Calculated properties

Q: What does r²SCAN+rVV10 give for ZrVTe4 (space group P2/m, #10)?
A: The atomic volume is 28.7 Å3/atom.

Q: What does r²SCAN+rVV10 give for bismuth sulfide (Bi2S3) (space group P21/m, #11) (NM calculation)?
A: The atomic volume is 25.9 Å3/atom.
Measurements on Bi2S3 (Pnma) find a volume of 25.35 Å³/atom (diffraction).

Q: What does r²SCAN+U give for double perovskite La2FeCrO6 (space group P21/c, #14)?
A: The atomic volume is 12.0 Å3/atom.

Q: What does r²SCAN+U give for Nb2MoO6 (space group P2/c)?
A: The atomic volume is 11.9 Å3/atom.

Q: What does r²SCAN give for Ni3Fe5AlCr3O15N (space group Cm, #8)?
A: The atomic volume is 10.1 Å3/atom.

Q: What does r²SCAN give for Cu2CrO5 (space group I41/a, #88)?
A: The atomic volume is 11.5 Å3/atom.

Task: estimate the r²SCAN+U result for CoMn2O5 (space group Pm).
Answer: atomic volume 10.0 Å3/atom

Q: What does r²SCAN+rVV10 give for Sr2TiSiO6 (space group Fm-3m, #225)?
A: The atomic volume is 10.7 Å3/atom.

Q: What does r²SCAN+U give for La2TbTiO6 (space group P21/c, #14)?
A: The atomic volume is 14.0 Å3/atom.

Task: estimate the r²SCAN+U result for Cu5FeRh6O13 (space group P-6m2, #187).
Answer: atomic volume 11.7 Å3/atom

Task: estimate the optB86b-vdW result for CuBi (space group Cmcm, #63).
Answer: atomic volume 23.1 Å3/atom

Q: What does r²SCAN give for Ca4SnO5 (space group P21/m, #11)?
A: The atomic volume is 15.7 Å3/atom.

Task: estimate the r²SCAN+rVV10 result for ScTi3Se6S2 (space group P-3m1, #164).
Answer: atomic volume 21.8 Å3/atom

Task: estimate the r²SCAN result for LuIrB4 (space group Pbam, #55).
Answer: atomic volume 9.9 Å3/atom

Task: estimate the r²SCAN result for HfMnSn2 (space group Cmmm) (no spin).
Answer: atomic volume 18.7 Å3/atom

Q: What does r²SCAN give for Sc2Mn3Si (space group P63/mmc)?
A: The atomic volume is 16.1 Å3/atom.